Relaxed structures from a DFT study of Sc on Y's site in YOF (R-3m)

They can include metastable forms and reference structures, such as a clean host or a free molecule. Learned potentials proposed many of the starting structures, and made any amorphous part.

A periodic cell (F22O22ScY21, charge -2), relaxed in HSE06:
66
Lattice="7.5924 -6.5752 0 -7.5924 -2.1917 6.2998 -1.8981 -7.6711 -6.2998" pbc="T T T"
F -0.029 -8.797 -5.606
Y 3.825 -13.168 -4.559
Y -1.887 -9.857 -4.555
Y 1.9 -9.918 -4.551
O 1.893 -7.809 -4.055
O -0.013 -10.968 -3.962
O 3.792 -11.01 -3.983
O -1.908 -7.688 -3.976
O 0.011 -13.158 -2.268
O -5.691 -9.867 -2.298
O 1.922 -9.886 -2.291
O 5.679 -9.858 -2.312
O -1.89 -9.782 -2.272
O -3.7 -6.635 -2.264
O -0.215 -6.714 -2.203
Sc -1.937 -7.717 -1.887
Y 1.871 -7.57 -1.802
Y 0.073 -4.482 -1.796
Y -3.801 -10.964 -1.73
Y 3.83 -10.962 -1.71
Y 0.034 -10.923 -1.706
Y -5.662 -7.682 -1.735
Y 5.721 -7.704 -1.743
F -5.683 -12.05 -0.676
F 1.933 -12.078 -0.709
F -1.892 -12.029 -0.714
F -7.577 -8.765 -0.67
F -3.816 -8.798 -0.682
F 0.056 -8.822 -0.655
F 3.814 -8.793 -0.655
F -0.023 -2.197 -0.664
F 1.873 -5.504 -0.589
F -1.898 -5.375 -0.643
F -5.697 -7.669 0.624
F -1.874 -7.657 0.597
F -1.919 -14.253 0.671
F -3.792 -10.998 0.685
F 0.01 -10.993 0.689
F 1.926 -7.664 0.72
F 5.698 -7.671 0.71
F -3.822 -4.373 0.723
F 0.043 -4.371 0.729
F 3.776 -4.41 0.697
Y -1.937 -12.027 1.748
Y -0.015 -8.777 1.71
Y 3.772 -8.796 1.74
Y -1.864 -5.48 1.716
Y -7.493 -8.719 1.837
Y -3.889 -8.717 1.802
Y -5.709 -5.604 1.835
Y 1.905 -5.491 1.785
O 1.88 -9.858 2.309
O -1.896 -9.843 2.282
O 0.014 -6.585 2.303
O 3.819 -6.571 2.321
O -7.716 -6.534 2.26
O -3.695 -6.532 2.257
O -1.884 -3.277 2.309
O -0.006 -8.751 4.012
O -1.889 -5.478 4.01
O -3.709 -8.841 4.057
O -5.706 -5.377 4.069
Y -3.901 -6.647 4.496
Y -0.021 -6.576 4.574
Y -5.707 -3.256 4.573
F -1.899 -7.674 5.636

A periodic cell (F22O22ScY21, charge -3, net moment 1 μB), relaxed in HSE06 with forces of up to 0.14 eV/Å left:
66
Lattice="7.5924 -6.5752 0 -7.5924 -2.1917 6.2998 -1.8981 -7.6711 -6.2998" pbc="T T T"
F -0.034 -8.788 -5.617
Y -1.901 -9.84 -4.559
Y 3.773 -13.131 -4.514
Y 1.906 -9.957 -4.515
O 1.882 -7.815 -4.062
O 3.859 -10.953 -4.02
O -0.058 -10.929 -3.984
O -1.904 -7.68 -3.978
O -5.684 -9.868 -2.294
O 5.694 -9.85 -2.316
O -1.897 -9.793 -2.275
O 1.933 -9.809 -2.259
O -0.051 -13.19 -2.234
O -3.635 -6.659 -2.232
O -0.202 -6.699 -2.205
Sc -1.912 -7.736 -1.889
Y 3.796 -10.986 -1.753
Y -5.656 -7.61 -1.775
Y 1.872 -7.556 -1.801
Y 0.069 -4.474 -1.796
Y -3.801 -10.954 -1.725
Y 0.084 -10.955 -1.742
Y 5.718 -7.71 -1.742
F -5.68 -12.049 -0.665
F -1.899 -12.021 -0.704
F -7.58 -8.773 -0.664
F -3.808 -8.79 -0.675
F 0.035 -8.821 -0.668
F -0.018 -2.2 -0.67
F 1.93 -12.064 -0.635
F 3.829 -8.797 -0.648
F 1.88 -5.494 -0.584
F -1.887 -5.348 -0.638
F -5.698 -7.67 0.612
F -1.86 -7.646 0.598
F -1.912 -14.257 0.665
F -3.789 -10.972 0.681
F 0.013 -10.979 0.685
F 1.909 -7.675 0.697
F 5.711 -7.669 0.695
F -3.82 -4.388 0.721
F 0.049 -4.369 0.721
F 3.786 -4.407 0.651
Y -1.913 -12.006 1.737
Y -0.006 -8.764 1.707
Y 3.773 -8.82 1.734
Y -1.847 -5.478 1.71
Y -7.495 -8.72 1.827
Y -3.909 -8.723 1.799
Y -5.701 -5.613 1.84
Y 1.96 -5.459 1.822
O -3.68 -6.535 2.246
O 1.878 -9.865 2.307
O -1.895 -9.822 2.276
O 3.815 -6.665 2.276
O 0.02 -6.584 2.304
O -7.706 -6.532 2.254
O -1.883 -3.281 2.304
O -0.004 -8.758 4.014
O -1.899 -5.475 4.01
O -3.706 -8.844 4.057
O -5.699 -5.367 4.076
Y -3.903 -6.65 4.485
Y -0.039 -6.583 4.583
Y -5.69 -3.244 4.577
F -1.909 -7.676 5.636

A periodic cell (F22O22ScY21, charge -4), relaxed in HSE06 with forces of up to 0.15 eV/Å left:
66
Lattice="7.5924 -6.5752 0 -7.5924 -2.1917 6.2998 -1.8981 -7.6711 -6.2998" pbc="T T T"
F -0.049 -8.754 -5.6
Y 3.816 -13.175 -4.575
Y 1.94 -9.886 -4.569
Y -1.896 -9.963 -4.471
O 1.898 -7.779 -4.063
O 3.808 -11.009 -3.979
O 0.103 -10.892 -4.03
O -1.918 -7.663 -3.965
O -5.71 -9.86 -2.306
O 1.934 -9.87 -2.294
O 5.681 -9.857 -2.285
O -3.719 -6.613 -2.262
O 0.1 -13.203 -2.215
O -1.911 -9.652 -2.207
O -0.196 -6.692 -2.206
Sc -1.942 -7.656 -1.873
Y -3.704 -11.018 -1.809
Y -0.085 -10.973 -1.781
Y 1.868 -7.582 -1.802
Y 0.083 -4.473 -1.808
Y 3.796 -10.953 -1.695
Y -5.645 -7.702 -1.74
Y 5.741 -7.674 -1.723
F 1.939 -12.069 -0.692
F -5.707 -12.01 -0.654
F 0.075 -8.826 -0.66
F 3.815 -8.774 -0.661
F -0.024 -2.178 -0.662
F -1.904 -12.035 -0.603
F -7.57 -8.762 -0.646
F -3.86 -8.802 -0.649
F 1.863 -5.503 -0.581
F -1.911 -5.41 -0.642
F -5.707 -7.651 0.636
F -1.901 -7.695 0.586
F 0.027 -4.353 0.62
F -1.921 -14.252 0.667
F -3.774 -10.989 0.697
F -0.001 -11.003 0.682
F 1.916 -7.666 0.688
F 5.693 -7.652 0.7
F -3.85 -4.359 0.696
F 3.796 -4.395 0.668
Y -0.022 -8.81 1.696
Y 3.724 -8.749 1.741
Y -1.938 -12.029 1.774
Y -7.514 -8.727 1.822
Y -3.885 -8.684 1.802
Y -5.693 -5.595 1.828
Y -1.789 -5.406 1.79
Y 1.785 -5.405 1.852
O -0.007 -6.694 2.242
O -3.686 -6.51 2.243
O -2.013 -3.207 2.243
O 1.865 -9.867 2.305
O -1.906 -9.85 2.298
O -7.719 -6.533 2.254
O 3.808 -6.545 2.31
O -0.002 -8.739 4.013
O -3.711 -8.841 4.06
O -2.024 -5.539 4.07
O -5.717 -5.358 4.073
Y -3.931 -6.65 4.509
Y -0.034 -6.445 4.501
Y -5.708 -3.23 4.589
F -1.898 -7.69 5.643

A periodic cell (F22O22ScY21, charge +1, net moment 1 μB), relaxed in HSE06 with forces of up to 0.23 eV/Å left:
66
Lattice="7.5924 -6.5752 0 -7.5924 -2.1917 6.2998 -1.8981 -7.6711 -6.2998" pbc="T T T"
F -0.142 -8.691 -5.504
Y 3.723 -13.112 -4.689
Y -1.926 -9.877 -4.528
Y 1.88 -9.845 -4.54
O 1.926 -14.206 -3.973
O 3.776 -11.002 -3.98
O -0.015 -10.946 -3.98
O 1.881 -7.651 -3.997
O -2.042 -7.586 -3.847
O -0.003 -13.159 -2.29
O -5.714 -9.88 -2.319
O 1.918 -9.856 -2.284
O -1.866 -9.758 -2.255
O 5.697 -9.832 -2.332
O -3.515 -6.736 -2.327
O -0.081 -6.657 -2.258
Y 5.7 -7.654 -1.771
Y 0.023 -10.959 -1.737
Y -3.808 -10.94 -1.72
Y 3.853 -10.905 -1.738
Sc -1.744 -7.759 -1.717
Y -5.723 -7.743 -1.732
Y 1.909 -7.67 -1.733
Y -0.019 -4.386 -1.722
F 2.08 -12.155 -0.831
F -1.904 -12.027 -0.707
F -7.577 -8.78 -0.695
F -3.868 -8.795 -0.669
F 0.027 -8.782 -0.671
F 3.822 -8.766 -0.695
F 1.861 -5.487 -0.714
F -1.904 -5.398 -0.674
F -0.003 -2.202 -0.694
F -5.761 -12.001 -0.646
F -1.901 -7.66 0.549
F 0.072 -11.038 0.642
F -1.895 -14.268 0.678
F -3.806 -10.999 0.718
F -5.743 -7.651 0.707
F 1.934 -7.651 0.702
F 5.721 -7.649 0.687
F -3.818 -4.356 0.709
F 0.011 -4.355 0.718
F 3.754 -4.368 0.665
Y -1.894 -12.054 1.727
Y -3.796 -8.762 1.713
Y 0.004 -8.756 1.724
Y 3.789 -8.769 1.745
Y -1.908 -5.471 1.725
Y -7.593 -8.734 1.772
Y -5.689 -5.483 1.75
Y 1.882 -5.468 1.751
O -1.882 -9.852 2.248
O 1.879 -9.856 2.296
O -7.604 -6.592 2.331
O -3.783 -6.583 2.273
O -0.02 -6.571 2.28
O -1.886 -3.272 2.321
O -3.793 -8.766 3.989
O -0.013 -8.749 3.998
O -5.699 -5.484 3.988
O -1.921 -5.458 4.012
Y -3.811 -6.568 4.533
Y -0.012 -6.561 4.542
Y -5.724 -3.292 4.548
F -1.918 -7.654 5.601

A periodic cell (F22O22ScY21, charge +4), relaxed in HSE06 with forces of up to 0.15 eV/Å left:
66
Lattice="7.5924 -6.5752 0 -7.5924 -2.1917 6.2998 -1.8981 -7.6711 -6.2998" pbc="T T T"
F -0.269 -8.606 -5.37
Y 3.569 -12.991 -4.835
Y -1.895 -10.036 -4.565
Y 1.84 -9.773 -4.508
O 0.026 -10.975 -3.971
O 3.697 -10.952 -4.019
O 1.958 -14.171 -3.917
O 1.838 -7.579 -3.908
O -1.737 -7.25 -3.357
O -2.951 -6.803 -2.751
O -0.622 -6.785 -2.573
O 5.68 -9.815 -2.357
O -0.054 -13.179 -2.278
O -5.696 -9.912 -2.279
O 1.942 -9.852 -2.221
O -1.876 -9.822 -2.237
Y 5.752 -7.636 -1.787
Y -0.075 -4.284 -1.752
Y -3.841 -11.012 -1.714
Y 0.059 -11.016 -1.743
Y 3.88 -10.849 -1.719
Y -5.829 -7.786 -1.738
Y 2.063 -7.75 -1.658
Sc -1.883 -8.062 -1.345
F 2.26 -12.281 -1.058
F 1.504 -5.697 -1.006
F -3.792 -8.6 -0.789
F -1.933 -12.078 -0.655
F -7.58 -8.786 -0.715
F 0.011 -8.641 -0.687
F -1.922 -5.454 -0.658
F -0.032 -2.231 -0.68
F -5.81 -12.016 -0.568
F 3.949 -8.713 -0.63
F 3.592 -4.504 0.542
F 0.151 -11.001 0.571
F -5.685 -7.638 0.639
F -1.929 -14.401 0.742
F -3.85 -10.863 0.69
F -1.919 -7.737 0.679
F 1.999 -7.632 0.721
F 0.046 -4.383 0.707
F -3.859 -4.339 0.67
F -1.59 -0.897 0.932
Y -7.446 -8.613 1.535
Y -1.917 -12.038 1.702
Y -1.937 -5.486 1.722
Y -3.788 -8.767 1.791
Y 0.046 -8.762 1.769
Y 3.822 -8.772 1.79
Y 1.852 -5.508 1.784
Y -5.67 -5.434 1.762
O -1.848 -9.874 2.258
O 1.918 -9.841 2.323
O -7.589 -6.569 2.295
O -3.817 -6.582 2.272
O -0.046 -6.58 2.29
O -1.887 -3.31 2.306
O -3.758 -8.779 4.013
O 0.016 -8.754 4.009
O -5.731 -5.471 3.998
O -1.972 -5.464 4.016
Y -3.851 -6.563 4.497
Y -0.069 -6.567 4.529
Y -5.716 -3.311 4.556
F -1.946 -7.648 5.555

A periodic cell (F22O22ScY21, charge +3, net moment 1 μB), relaxed in DD-RSH-CAM with forces of up to 0.20 eV/Å left:
66
Lattice="7.5924 -6.5752 0 -7.5924 -2.1917 6.2998 -1.8981 -7.6711 -6.2998" pbc="T T T"
F -0.18 -8.672 -5.378
Y 3.569 -13.009 -4.867
Y -1.903 -10.01 -4.59
Y 1.844 -9.811 -4.521
O -0.039 -11.012 -4.002
O 1.919 -7.619 -3.99
O -2.15 -7.527 -4.046
O 1.962 -14.143 -3.885
O 3.724 -11.003 -3.942
O -2.803 -7.139 -3.019
O -5.706 -9.877 -2.26
O 1.86 -9.806 -2.268
O 5.704 -9.846 -2.287
O -1.798 -9.682 -2.272
O -0.124 -6.742 -2.276
O -0.054 -13.171 -2.24
Y 5.721 -7.658 -1.753
Y 0.002 -10.964 -1.744
Y -3.796 -10.913 -1.708
Y 3.802 -10.75 -1.673
Y -5.859 -7.774 -1.655
Y 1.913 -7.635 -1.722
Y -0.038 -4.423 -1.739
Sc -1.605 -7.841 -1.352
F 2.29 -12.266 -1.059
F -2.163 -5.699 -0.874
F -3.721 -8.463 -0.833
F -1.927 -11.975 -0.692
F 3.8 -8.723 -0.691
F 1.806 -5.518 -0.722
F -5.797 -11.985 -0.595
F -7.592 -8.802 -0.624
F 0.019 -2.232 -0.641
F 0.047 -8.78 -0.548
F 0.165 -11.111 0.591
F 3.683 -4.368 0.614
F -1.951 -14.238 0.687
F -3.814 -10.888 0.686
F -1.829 -7.694 0.702
F -5.731 -7.644 0.7
F 5.692 -7.621 0.695
F -0.127 -4.434 0.663
F -3.8 -4.316 0.708
F 1.97 -7.637 0.788
Y -1.888 -12.069 1.745
Y -7.476 -8.71 1.742
Y -3.758 -8.759 1.768
Y 0.046 -8.759 1.828
Y 3.809 -8.746 1.802
Y -5.685 -5.467 1.794
Y -1.94 -5.467 1.795
Y 1.858 -5.515 1.791
O -1.844 -9.891 2.277
O -7.605 -6.61 2.338
O -3.799 -6.572 2.289
O -0.039 -6.562 2.335
O -1.873 -3.261 2.35
O 1.91 -9.863 2.351
O -3.779 -8.762 3.991
O -5.735 -5.501 4.003
O -1.955 -5.417 4.036
O 0.005 -8.752 4.059
Y -3.847 -6.557 4.523
Y -0.054 -6.543 4.573
Y -5.72 -3.323 4.586
F -1.956 -7.627 5.544

A periodic cell (F22O22ScY21, charge +2), relaxed in DD-RSH-CAM with forces of up to 0.53 eV/Å left:
66
Lattice="7.5924 -6.5752 0 -7.5924 -2.1917 6.2998 -1.8981 -7.6711 -6.2998" pbc="T T T"
F -0.126 -8.697 -5.475
Y 3.666 -13.077 -4.79
Y -1.935 -9.909 -4.553
Y 1.85 -9.824 -4.531
O -2.011 -7.605 -4.061
O -0.046 -10.974 -4.001
O 1.888 -7.624 -3.987
O 1.928 -14.168 -3.9
O 3.738 -10.989 -3.947
O -2.844 -7.113 -2.977
O -5.722 -9.89 -2.264
O 1.864 -9.815 -2.269
O 5.702 -9.824 -2.294
O -0.053 -13.153 -2.248
O -1.836 -9.726 -2.247
O -0.096 -6.698 -2.234
Y -0.015 -10.951 -1.751
Y 5.709 -7.646 -1.761
Y -3.801 -10.919 -1.713
Y 3.816 -10.763 -1.699
Y -5.851 -7.781 -1.673
Y 1.903 -7.638 -1.724
Y -0.048 -4.415 -1.713
Sc -1.666 -7.809 -1.47
F 2.343 -12.301 -1.097
F -3.772 -8.533 -0.77
F -2.099 -5.592 -0.786
F -1.937 -11.982 -0.684
F -7.61 -8.785 -0.654
F 3.788 -8.736 -0.705
F 1.84 -5.5 -0.698
F -0.007 -2.2 -0.652
F -5.772 -12.024 -0.624
F 0.021 -8.788 -0.596
F 0.17 -11.121 0.578
F -1.848 -7.679 0.639
F -1.938 -14.209 0.673
F -3.836 -10.9 0.689
F -5.758 -7.624 0.703
F 5.644 -7.639 0.676
F -0.097 -4.407 0.675
F 3.737 -4.384 0.658
F -3.842 -4.321 0.71
F 1.944 -7.645 0.757
Y -1.901 -12.068 1.741
Y -3.789 -8.755 1.744
Y 3.787 -8.75 1.79
Y -7.567 -8.724 1.777
Y 0.027 -8.746 1.789
Y -5.696 -5.478 1.807
Y -1.93 -5.462 1.759
Y 1.868 -5.483 1.775
O -1.859 -9.875 2.258
O 1.881 -9.861 2.346
O -3.797 -6.57 2.294
O -0.032 -6.559 2.316
O -1.892 -3.258 2.336
O -7.619 -6.602 2.355
O -3.787 -8.757 3.986
O -0.011 -8.745 4.032
O -5.731 -5.501 4.016
O -1.943 -5.428 4.019
Y -3.831 -6.558 4.544
Y -0.05 -6.54 4.562
Y -5.736 -3.317 4.593
F -1.934 -7.637 5.565

A periodic cell (F22O22ScY21), relaxed in DD-RSH-CAM with forces of up to 0.14 eV/Å left:
66
Lattice="7.5924 -6.5752 0 -7.5924 -2.1917 6.2998 -1.8981 -7.6711 -6.2998" pbc="T T T"
F -0.017 -8.767 -5.604
Y 3.791 -13.153 -4.561
Y -1.899 -9.862 -4.561
Y 1.898 -9.861 -4.549
O 3.789 -10.984 -3.986
O -0.013 -10.946 -3.977
O -1.901 -7.668 -3.993
O 1.884 -7.662 -3.991
O 0.006 -13.142 -2.286
O -5.701 -9.864 -2.307
O 1.911 -9.866 -2.299
O 5.69 -9.859 -2.31
O -1.897 -9.742 -2.289
O -3.691 -6.638 -2.285
O -0.103 -6.644 -2.289
Sc -1.898 -7.674 -1.927
Y 5.685 -7.664 -1.753
Y 3.821 -10.979 -1.729
Y -3.798 -10.935 -1.739
Y 0.004 -10.928 -1.729
Y -5.667 -7.681 -1.727
Y 1.881 -7.681 -1.737
Y -0.023 -4.406 -1.728
F 1.937 -12.065 -0.714
F -5.698 -12.044 -0.689
F -1.906 -12.011 -0.714
F -7.588 -8.771 -0.691
F -3.828 -8.792 -0.672
F 0.035 -8.787 -0.667
F 3.799 -8.771 -0.69
F 1.86 -5.501 -0.721
F -1.894 -5.44 -0.677
F -0.011 -2.196 -0.695
F -1.897 -14.238 0.682
F -3.806 -10.981 0.715
F 0.007 -10.996 0.693
F -5.706 -7.662 0.697
F -1.899 -7.667 0.673
F 1.923 -7.654 0.708
F 5.699 -7.664 0.696
F -3.799 -4.371 0.707
F 0.017 -4.377 0.701
F 3.768 -4.384 0.69
Y -1.901 -12.06 1.747
Y -7.591 -8.768 1.739
Y -3.786 -8.757 1.721
Y -0.016 -8.753 1.716
Y 3.793 -8.767 1.745
Y -1.897 -5.491 1.727
Y -5.7 -5.48 1.755
Y 1.9 -5.474 1.764
O -1.897 -9.866 2.288
O 1.888 -9.86 2.296
O -7.597 -6.598 2.321
O -3.798 -6.572 2.298
O 0.003 -6.57 2.299
O 3.813 -6.56 2.322
O -1.882 -3.281 2.311
O -3.8 -8.767 3.996
O -0.011 -8.759 3.997
O -5.706 -5.483 4.003
O -1.901 -5.475 4.001
Y -5.709 -3.287 4.548
Y -3.798 -6.573 4.551
Y 0 -6.568 4.551
F -1.907 -7.665 5.617

A periodic cell (F22O22ScY21, charge -1, net moment 1 μB), relaxed in DD-RSH-CAM:
66
Lattice="7.5924 -6.5752 0 -7.5924 -2.1917 6.2998 -1.8981 -7.6711 -6.2998" pbc="T T T"
F 0.001 -8.772 -5.62
Y -1.907 -9.864 -4.552
Y 1.882 -9.848 -4.559
Y 3.82 -13.131 -4.537
O -1.906 -7.712 -4.068
O -0.02 -10.951 -3.992
O 3.748 -10.953 -4.012
O 1.897 -7.663 -4.008
O -0.014 -13.135 -2.29
O -5.718 -9.868 -2.313
O 1.904 -9.873 -2.313
O 5.684 -9.82 -2.279
O -1.903 -9.744 -2.299
O -3.825 -6.658 -2.27
O 0.021 -6.659 -2.276
Sc -1.902 -7.464 -1.983
Y 3.836 -11.013 -1.768
Y -0.057 -4.437 -1.762
Y -3.78 -10.899 -1.736
Y -0.021 -10.898 -1.733
Y -5.707 -7.685 -1.724
Y 1.903 -7.7 -1.736
Y 5.686 -7.656 -1.741
F -5.696 -12.043 -0.7
F -1.911 -12.007 -0.724
F 1.91 -12.042 -0.695
F -7.608 -8.772 -0.691
F 3.784 -8.777 -0.684
F -1.903 -5.517 -0.659
F 1.878 -5.481 -0.701
F -0.009 -2.186 -0.691
F -3.894 -8.814 -0.638
F 0.084 -8.808 -0.636
F -1.896 -14.209 0.648
F -3.795 -10.988 0.71
F -0.016 -10.992 0.701
F -1.906 -7.678 0.708
F 5.669 -7.671 0.685
F -5.726 -7.646 0.702
F 1.921 -7.645 0.713
F -3.782 -4.383 0.699
F -0.015 -4.39 0.688
F 3.765 -4.376 0.682
Y -3.792 -8.766 1.719
Y -0.029 -8.763 1.712
Y 3.788 -8.756 1.741
Y -5.696 -5.474 1.742
Y -1.905 -5.49 1.745
Y -1.907 -12.091 1.774
Y -7.627 -8.744 1.764
Y 1.901 -5.472 1.752
O -1.905 -9.87 2.298
O 1.883 -9.859 2.286
O -7.563 -6.559 2.302
O -3.803 -6.573 2.301
O -0.001 -6.57 2.295
O 3.792 -6.563 2.306
O -1.897 -3.28 2.309
O -3.795 -8.759 4.006
O -0.011 -8.756 3.997
O -5.704 -5.478 4.002
O -1.903 -5.471 4.003
Y -0.007 -6.561 4.547
Y -3.81 -6.567 4.558
Y -5.714 -3.295 4.551
F -1.901 -7.655 5.621

A periodic cell (F22O22ScY21, charge -2), relaxed in DD-RSH-CAM with forces of up to 0.13 eV/Å left:
66
Lattice="7.5924 -6.5752 0 -7.5924 -2.1917 6.2998 -1.8981 -7.6711 -6.2998" pbc="T T T"
F -0.031 -8.801 -5.607
Y 3.826 -13.167 -4.561
Y -1.886 -9.857 -4.556
Y 1.901 -9.918 -4.551
O 1.892 -7.812 -4.053
O -0.013 -10.967 -3.96
O 3.792 -11.011 -3.982
O -1.912 -7.69 -3.974
O 0.01 -13.158 -2.271
O -5.691 -9.867 -2.3
O 1.922 -9.89 -2.293
O 5.675 -9.855 -2.315
O -1.891 -9.779 -2.273
O -3.697 -6.638 -2.265
O -0.22 -6.716 -2.207
Sc -1.938 -7.718 -1.89
Y 1.871 -7.568 -1.802
Y 0.074 -4.483 -1.795
Y -3.802 -10.965 -1.728
Y 3.83 -10.961 -1.709
Y 0.035 -10.922 -1.705
Y -5.662 -7.682 -1.735
Y 5.72 -7.704 -1.742
F 1.935 -12.08 -0.716
F -5.682 -12.047 -0.675
F -1.892 -12.028 -0.718
F -7.577 -8.766 -0.677
F -3.819 -8.799 -0.687
F 0.058 -8.828 -0.653
F 3.818 -8.795 -0.651
F -0.026 -2.193 -0.663
F 1.872 -5.504 -0.583
F -1.9 -5.368 -0.64
F -5.696 -7.669 0.617
F -1.87 -7.656 0.595
F -1.923 -14.252 0.668
F -3.789 -11.003 0.685
F 0.009 -10.992 0.687
F 1.927 -7.664 0.726
F 5.698 -7.67 0.713
F -3.82 -4.37 0.724
F 0.042 -4.37 0.736
F 3.774 -4.409 0.702
Y -1.936 -12.028 1.747
Y -0.014 -8.778 1.71
Y 3.772 -8.796 1.74
Y -1.865 -5.479 1.716
Y -7.49 -8.717 1.835
Y -3.892 -8.716 1.804
Y -5.709 -5.607 1.835
Y 1.904 -5.49 1.784
O 1.881 -9.854 2.312
O -1.893 -9.845 2.284
O 0.013 -6.585 2.304
O 3.82 -6.57 2.323
O -7.719 -6.533 2.262
O -3.691 -6.532 2.259
O -1.883 -3.276 2.311
O -0.005 -8.752 4.012
O -1.886 -5.476 4.008
O -3.707 -8.843 4.057
O -5.707 -5.373 4.068
Y -3.904 -6.65 4.496
Y -0.023 -6.577 4.574
Y -5.707 -3.258 4.573
F -1.897 -7.675 5.638

A periodic cell (F22O22ScY21, charge -3, net moment 1 μB), relaxed in DD-RSH-CAM:
66
Lattice="7.5924 -6.5752 0 -7.5924 -2.1917 6.2998 -1.8981 -7.6711 -6.2998" pbc="T T T"
F -0.038 -8.793 -5.619
Y -1.903 -9.837 -4.562
Y 3.77 -13.131 -4.516
Y 1.907 -9.962 -4.514
O 1.882 -7.817 -4.058
O 3.865 -10.952 -4.018
O -0.061 -10.925 -3.979
O -1.909 -7.683 -3.974
O -5.686 -9.869 -2.296
O -1.898 -9.787 -2.279
O 1.935 -9.806 -2.261
O 5.689 -9.846 -2.321
O -0.055 -13.192 -2.237
O -3.627 -6.663 -2.235
O -0.21 -6.7 -2.211
Sc -1.912 -7.741 -1.892
Y 3.794 -10.987 -1.75
Y -5.655 -7.607 -1.777
Y 1.868 -7.557 -1.797
Y 0.069 -4.473 -1.793
Y -3.801 -10.952 -1.723
Y 0.09 -10.956 -1.74
Y 5.72 -7.71 -1.739
F -5.679 -12.043 -0.665
F -1.9 -12.02 -0.708
F -7.581 -8.776 -0.67
F -3.81 -8.792 -0.68
F 0.035 -8.827 -0.667
F -0.021 -2.196 -0.67
F 1.931 -12.068 -0.633
F 3.837 -8.8 -0.643
F 1.878 -5.495 -0.579
F -1.888 -5.336 -0.635
F -5.698 -7.672 0.609
F -1.852 -7.639 0.591
F -1.917 -14.255 0.661
F -3.786 -10.976 0.681
F 0.009 -10.977 0.685
F 1.909 -7.677 0.702
F 5.714 -7.669 0.697
F -3.816 -4.384 0.726
F 0.047 -4.368 0.73
F 3.784 -4.406 0.651
Y -1.911 -12.003 1.732
Y -0.007 -8.763 1.705
Y 3.774 -8.82 1.733
Y -1.849 -5.478 1.709
Y -7.496 -8.722 1.822
Y -3.908 -8.724 1.796
Y -5.7 -5.613 1.838
Y 1.963 -5.456 1.823
O 1.878 -9.858 2.312
O -1.891 -9.825 2.281
O 3.815 -6.669 2.279
O 0.019 -6.583 2.304
O -7.707 -6.532 2.257
O -3.68 -6.538 2.251
O -1.882 -3.281 2.307
O -0.003 -8.758 4.012
O -1.894 -5.471 4.007
O -3.707 -8.848 4.055
O -5.699 -5.367 4.072
Y -3.903 -6.652 4.488
Y -0.041 -6.585 4.582
Y -5.691 -3.245 4.579
F -1.905 -7.677 5.635

A periodic cell (F22O22ScY21, charge -4), relaxed in DD-RSH-CAM with forces of up to 0.12 eV/Å left:
66
Lattice="7.5924 -6.5752 0 -7.5924 -2.1917 6.2998 -1.8981 -7.6711 -6.2998" pbc="T T T"
F -0.047 -8.755 -5.6
Y 3.816 -13.177 -4.577
Y 1.943 -9.888 -4.571
Y -1.898 -9.962 -4.473
O 1.895 -7.783 -4.058
O 3.808 -11.011 -3.978
O 0.104 -10.89 -4.027
O -1.922 -7.66 -3.961
O -5.717 -9.857 -2.311
O 1.939 -9.872 -2.299
O 5.678 -9.853 -2.289
O -3.715 -6.618 -2.262
O 0.101 -13.204 -2.219
O -1.907 -9.643 -2.211
O -0.201 -6.698 -2.21
Sc -1.946 -7.654 -1.876
Y -3.702 -11.014 -1.806
Y -0.085 -10.974 -1.779
Y 1.869 -7.582 -1.798
Y 0.084 -4.476 -1.806
Y 3.798 -10.954 -1.693
Y -5.644 -7.704 -1.739
Y 5.743 -7.676 -1.721
F 1.945 -12.072 -0.698
F -5.712 -12.004 -0.651
F -3.867 -8.8 -0.652
F 0.086 -8.834 -0.656
F 3.818 -8.777 -0.66
F -0.025 -2.172 -0.664
F -1.906 -12.034 -0.597
F -7.565 -8.766 -0.646
F 1.863 -5.503 -0.576
F -1.914 -5.407 -0.644
F -5.707 -7.65 0.632
F -1.895 -7.702 0.572
F 0.026 -4.352 0.618
F -1.926 -14.249 0.668
F -3.775 -10.996 0.704
F -0.005 -11.002 0.687
F 1.918 -7.669 0.695
F 5.689 -7.648 0.699
F -3.852 -4.353 0.694
F 3.799 -4.391 0.669
Y -0.021 -8.809 1.694
Y 3.723 -8.748 1.738
Y -1.941 -12.028 1.774
Y -7.513 -8.727 1.818
Y -3.887 -8.685 1.799
Y -5.691 -5.598 1.826
Y -1.791 -5.403 1.788
Y 1.783 -5.404 1.853
O -0.011 -6.694 2.244
O -3.684 -6.514 2.245
O -2.014 -3.205 2.248
O -1.9 -9.852 2.301
O 1.864 -9.865 2.308
O -7.721 -6.532 2.259
O 3.812 -6.546 2.314
O -0.002 -8.743 4.01
O -3.708 -8.843 4.057
O -2.027 -5.537 4.07
O -5.718 -5.355 4.07
Y -3.932 -6.653 4.509
Y -0.034 -6.443 4.501
Y -5.709 -3.228 4.592
F -1.896 -7.695 5.645
